First-principles data

r2SCAN gives trigonal K3SrNp2O9 (P-3m1, trigonal) a computed band-gap energy of 0.00 eV.

r2SCAN gives La2ZnGa (P4/mmm) a spectral width of the indefinite-permittivity range of 0.00 eV and a mean ε2 over 800–2500 nm (interband only, no Drude term) of 37.

When Rb2CrCl5·H2O (Pnma) is measured, the volume is 21.66 Å³/atom (168 K, diffraction). r²SCAN+U predicts that Rb2CrCl5·H2O (Pnma) has a mean atomic volume of 22.4 Å^3/atom.

r²SCAN shifted to the HSE06 gap predicts that tetragonal NaYCr2O8 (I-4m2, tetragonal) has an index of refraction at 589 nm for light polarized perpendicular to the c-axis of 2.14 and a RI at 589 nm (along c) of 2.27.

r2SCAN predicts that tetragonal FeNi4Cu3 (I4/mmm, tetragonal) has an electronic DOS at the Fermi energy of 0.60 per eV per atom.

r2SCAN gives monoclinic Sr3EuN2Cl2 (Cm, monoclinic) a formation energy per atom of -1.70 eV/atom.

r²SCAN+rVV10 gives trigonal PbEu3I8 (P3m1, trigonal) an electron eff. mass (ab plane) of 0.30 m_e.

r²SCAN+rVV10 predicts that monoclinic Cs2Ac2NpS6 (C2/m, monoclinic) has a computed band-gap energy of 1.46 eV.

r²SCAN+rVV10 predicts that KTlTaCl6 (P-31c) has a net magnetic moment μ of 0.11 μ_B/atom.

r2SCAN gives rhombohedral Ni3Zn2Sn2 (R3m, rhombohedral) a spectral reflectance R(λ) at 450 nm of 40 %, a spectral reflectance R(λ) at 550 nm of 45 %, a spectral reflectance R(λ) at 633 nm of 47 % and a spectral reflectance R(λ) at 650 nm of 49 %.

r2SCAN predicts that orthorhombic BaSrAl2 (Amm2, orthorhombic) has a plasma frequency ωp of 2.54 eV, a √⟨v_F²⟩ of 3.03 ×10⁵ m/s, a figure of merit ρ0λ of 24.4 ×10⁻¹⁶ Ω m², a lowest plasma frequency ωp of 1.70 eV, a maximum Drude plasma frequency of 3.17 eV and a ρλ product along the best axis of 15.8 ×10⁻¹⁶ Ω m².

r2SCAN gives orthorhombic TaFe5 (Cmmm, orthorhombic) a magnitude of the spin contribution to the tantalum magnetic moment in the presence of SOC of 0.57 Bohr magnetons and a net spin magnetic moment including spin–orbit interaction of 10.79 μB per formula unit.

r2SCAN gives trigonal CaNpTcO6 (P-31c, trigonal) a formation energy per atom of -2.70 eV/atom.

r²SCAN+rVV10 gives triclinic C13H14BrNO (P-1, triclinic) a conduction-band effective mass of 6.20 m_e.

r2SCAN gives cubic Pt3Al a density of states at the Fermi energy including spin-orbit interaction of 0.66 per eV per atom and a cohesion energy calculated with SO coupling of 5.45 eV/atom.

r²SCAN+U gives trigonal CoMnWO6 (P-31c, trigonal) a mean atomic volume of 10.5 Å^3/atom.